Simulation summary

Calculations on VMoN2 (space group P-6m2) with PET-OMAD-S (machine-learned potential) yield a cell volume per atom of 9 Å³/atom. Calculations on TiNF (space group F-43m) with PET-MAD-S 1.6+D3(BJ) (machine-learned potential) yield a cell volume per atom of 10 Å³/atom. Calculations on scandium bismuth iron oxide (ScBiFe2O6) (space group P4/mmm) with PBEsol yield a cell volume per atom of 10 Å³/atom. Calculations on ordered NbAs0.5P0.5 (space group Pc) with PET-MAD-S 1.6 (machine-learned potential) yield a cell volume per atom of 17 Å³/atom. As measured, TaC (Fm-3m) has a volume of 11.04 Å³/atom (diffraction). Calculations on tantalum carbide (TaC) (space group P-62m) with SevenNet-0 (machine-learned potential) yield a cell volume per atom of 12 Å³/atom. With PET-OMat-S+D3(BJ) (machine-learned potential), we obtain for K3Cl2Br (space group Immm) a cell volume per atom of 32 Å³/atom. As measured, NiAs (P63/mmc) has a volume of 14.07 Å³/atom (diffraction). Calculations on niccolite (NiAs) with PBE yield a cell volume per atom of 15 Å³/atom. With PBE+D3(BJ), we obtain for Sn2TaS3Se3 (space group P3m1) (P = 0.5 GPa) a cell volume per atom of 22 Å³/atom. Experimentally, TiO2 (P42/mnm) at ambient pressure has a volume of 10.41 Å³/atom (diffraction). With BLYP, we obtain for titanium oxide (TiO2) (space group P4_2/nmc) (P = 8 GPa) a cell volume per atom of 10 Å³/atom. With SevenNet-l3i5+D3(BJ) (machine-learned potential), we obtain for NaLaPb2O6 (space group I-42m) a cell volume per atom of 15 Å³/atom. In experiments on SnO (P4/nmm), the volume is 18.13 Å³/atom (296 K, diffraction). With LDA, we obtain for tin oxide (SnO) (space group Pmn2_1) (remark: doubtful: it relaxed to a cell whose proportions differ from the given one's by over 8%) a cell volume per atom of 17 Å³/atom. Measurements on ZrTiSe4 (P2/m) find a volume of 23.13 Å³/atom (diffraction). Calculations on ZrTiSe4 (space group P21/m) with PBE yield a cell volume per atom of 22 Å³/atom. Calculations on ordered Ge0.125Si0.875 (space group R3) ((0001) in-plane biaxial strain of +1.6%) with PET-OMat-S (machine-learned potential) yield a cell volume per atom of 19 Å³/atom. Calculations on Au6GaAlF12 (space group R-3m) with SevenNet-l3i5 (machine-learned potential) (remark: doubtful: it relaxed to a cell whose proportions differ from the given one's by over 8%) yield a cell volume per atom of 16 Å³/atom. In the lab, Cu3Pd (Pm-3m) shows a volume of 12.56 Å³/atom (diffraction). Calculations on L12 Cu3Pd (space group Pm-3m) with PBEsol yield a cell volume per atom of 12 Å³/atom. With rigid-ion Morse (force field), we obtain for SnSi2O6 (space group C2) a cell volume per atom of 15 Å³/atom.